Computed values

SrAl2O4 [Fd-3m]
functional: PET-MAD-S 1.6+D3(BJ) (machine-learned potential)
remark: without LO-TO splitting
highest optical phonon frequency at Γ: 783 cm-1

cubic PdAuIn2 [Fm-3m], fixed PdNiIn2 cell
functional: LDA
remark: without LO-TO splitting
highest optical phonon frequency at Γ: 175 cm-1

NaBiSTe [R3m]
functional: r²SCAN
remark: without LO-TO splitting
highest optical phonon frequency at Γ: 201 cm-1

orthorhombic Cd2SnO4 [Pbam]
functional: HSE
remark: without LO-TO splitting
highest optical phonon frequency at Γ: 624 cm-1

alpha-quartz SiO2
functional: GGA-PBEsol
remark: without LO-TO splitting
highest optical phonon frequency at Γ: 1140 cm-1
experiment: highest zone-centre phonon = 1157 cm⁻¹ (1.5 K, infrared reflectivity fit)

BaTiO3 [C2221]
functional: r²SCAN
remark: without LO-TO splitting
highest optical phonon frequency at Γ: 790 cm-1
experiment: BaTiO3 (tetragonal perovskite, P4mm): highest zone-centre phonon = 520 cm⁻¹ (powder, 300 K, Raman spectroscopy)

wurtzite SiC, uniaxially strained by -1.6% along [1-100]
functional: GGA-PBEsol
remark: without LO-TO splitting
highest optical phonon frequency at Γ: 834 cm-1
experiment: unstrained SiC (3C (zinc blende), F-43m): highest zone-centre phonon = 797.5 cm⁻¹ (292 K, FTIR reflectance)

tetragonal Zn5STe4 [I-4m2]
functional: Stillinger-Weber (force field)
remark: without LO-TO splitting
highest optical phonon frequency at Γ: 406 cm-1